We ran revTPSS on C14 TaMn2 (biaxially strained by -3% in the (10-10) plane) (remark: doubtful) and found that its total magnetic moment per atom is 0.20 Bohr magnetons per atom.
When CuGaO2 (copper gallium oxide) in P3m1 is calculated with HSEsol, the total magnetic moment per atom is 0.04 Bohr magnetons per atom.
When Fe in I4/mmm (-0.5% biaxial strain in the (001) plane) is calculated with DFT-PBE, the total magnetic moment per atom is 0.00 Bohr magnetons per atom. As measured, Fe (bct, I4/mmm) has a saturation moment per atom of 2.2 μB (40 K, 0.8 nm film on MgO(001), Au capped, polarised neutron reflection).
When KLaCrO3 (potassium lanthanum chromium oxide) in Imm2 is calculated with DFT-PBEsol (remark: not the ground state), the total magnetic moment per atom is 0.51 Bohr magnetons per atom.
We ran DFT-PBEsol on B2 CoFe (at p = 10 GPa) and found that its total magnetic moment per atom is 2.22 Bohr magnetons per atom. Experiment gives Fe0.5Co0.5 (Pm-3m) at ambient pressure a saturation moment per atom of 2.42 μB (magnetization).
We ran DFT-r2SCAN on MnFe2O4 in Fd-3m and found that its total magnetic moment per atom is 1.59 Bohr magnetons per atom. Measurements on it find a saturation moment per atom of 0.657 μB (spinel, approximate).
We ran DFT-PBE on Mn2AlO4 (manganese aluminum oxide) in Imma and found that its total magnetic moment per atom is 0.00 Bohr magnetons per atom.
We ran revPBE on Mn2Fe5Ni in Amm2 and found that its total magnetic moment per atom is 1.79 Bohr magnetons per atom.